{"compound": "Ti3Cu2NiGa2Al", "space_group": "Amm2", "method": "DFT-r2SCAN", "volume [Å^3/atom]": 14}
{"compound": "Nb2NiCo3", "space_group": "R-3m, No. 166", "method": "DFT-PBEsol", "volume [Å^3/atom]": 12}
{"compound": "Gd3O2F4", "space_group": "I4/mmm", "method": "DFT-r2SCAN", "volume [Å^3/atom]": 13}
{"compound": "WPt3", "space_group": "R-3m, No. 166", "method": "DFT-r2SCAN", "volume [Å^3/atom]": 15}
{"compound": "RbLiTeBr4Cl2", "space_group": "C2, No. 5", "method": "DFT-r2SCAN", "volume [Å^3/atom]": 34}
{"compound": "Mo5Ge3", "space_group": "I4/mcm, No. 140", "system": "-2.25% [110] uniaxial strain", "method": "DFT-r2SCAN", "volume [Å^3/atom]": 15}
{"compound": "Cu3SbSe4", "space_group": "Pmm2", "experiment": "Cu3SbSe4 (I-42m): volume 22.59 Å³/atom (diffraction)", "method": "DFT-PBEsol", "volume [Å^3/atom]": 22}
{"compound": "As2SSe2", "space_group": "R-3m, No. 166", "method": "CHGNet 0.3.0+D3(BJ) (machine-learned potential)", "volume [Å^3/atom]": 21}
{"compound": "InAuSb", "space_group": "F-43m", "method": "HSE12s", "volume [Å^3/atom]": 25}
{"compound": "NaLiH2S2", "space_group": "Pm, No. 6", "method": "SevenNet-l3i5+D3(BJ) (machine-learned potential)", "volume [Å^3/atom]": 16}
{"compound": "Ti7Mo6", "space_group": "R-3m, No. 166", "system": "+0.75% biaxial strain parallel to (0001)", "method": "DFT-r2SCAN", "volume [Å^3/atom]": 17}
{"compound": "Cs2SnH5F", "space_group": "I4mm, No. 107", "method": "SevenNet-0 (machine-learned potential)", "volume [Å^3/atom]": 20}
{"compound": "HfNiAl", "space_group": "P-62m, No. 189", "system": "-2.4% [1-100] uniaxial strain", "method": "DFT-r2SCAN", "volume [Å^3/atom]": 15}
{"compound": "LaSb", "space_group": "P4/mmm, No. 123", "experiment": "LaSb (Fm-3m): volume 34.17 Å³/atom (diffraction)", "method": "DFT-PBEsol", "volume [Å^3/atom]": 29}
{"compound": "C2Cl4N3P", "space_group": "Cmcm", "system": "+0.5% biaxial strain in the (001) plane", "method": "PET-MAD-S 1.6+D3(BJ) (machine-learned potential)", "volume [Å^3/atom]": 19}
{"compound": "HfWB2", "space_group": "Amm2, No. 38", "method": "DFT-PBEsol", "volume [Å^3/atom]": 11}